First-principles data

Q: What does DFT-PBE give for SnSiO4 (F-43m)?
A: The B0 is 98 GPa.

In experiments on unstrained TlInS2 (layered, C2/c), the smallest direct gap is 2.58 eV (10 K, absorption and reflection spectroscopy).
Q: What does DFT-PBEsol give for TlInS2-III ((11-20) biaxial strain, ε = -1%) (remark: doubtful: the gap is so narrow that the bands may be crossed or inverted)?
A: The calculated minimum direct band gap is 1.107 eV.

Task: estimate the DFT (LDA) result for SnMgO2 (P4mm, No. 99).
Answer: hole conductivity effective mass (directional harmonic mean) 1.728 m₀

Task: estimate the DFT-PBE result for Mn2BiCl (P3m1).
Answer: cell length a 4.119 Å, c-axis lattice parameter 6.488 Å, volumetric mass density 6.171 g/cm^3, average distance from each atom to its closest neighbor 2.847 Å, shortest Bi–neighbor distance in the first coordination shell 2.813 Å and longest Bi–neighbour distance in the first coordination sphere 2.814 Å